Calculated properties

| crystal | symmetry | case | observed | functional | remark | calculated Eg [eV] |
|---|---|---|---|---|---|---|
| In₂GaAlO₄ | P3̄m1, no. 164 | - | - | HSE | - | 0.0 |
| A15 V₃Sn | - | - | band gap = 0 eV (a metal, no gap) | BLYP | - | 0.0 |
| CdZn₂In₂O₆ | R3m, no. 160 | - | - | GGA-PBE | - | 0.4 |
| TaWMo₂Se₈ | - | nanosheet | - | r²SCAN | - | 0.0 |
| rutile ZnF2 | P42/mnm | - | band gap = 7.0 eV | GGA-PBEsol | - | 3.4 |
| W₃HfSe₆Te₂ | P6̄m2, no. 187 | - | - | optB88-vdW | - | 0.0 |
| In5AlN5P | P3m1 | - | - | HSE03 | doubtful: the step to a band edge, which was taken from another method's bands, may not hold here | 0.0 |
| Ti₄CN | I4̄m2, no. 119 | +1% biaxial strain in the (001) plane | - | GGA-PBEsol | - | 0.0 |
| Ag₃NO₄ | P4̄3n, no. 218 | - | - | HSEsol | - | 1.3 |
| LiCl | Pm-3m | - | LiCl (phase not stated): band gap = 9.4 eV (minimum gap) | GW (G0W0@PBE) | - | 6.6 |
| chalcopyrite zinc silicon arsenide | - | -3% biaxial strain in the (100) plane, other dimensions held | unstrained ZnSiAs2 (chalcopyrite, I-42d): band gap = 1.7 eV (300 K, direct) | HSE06@PBE | - | 1.5 |
| Mn2ZnS3 | Immm | +1.5% uniaxial strain along [001] | - | GGA-PBEsol | not the ground state | 0.0 |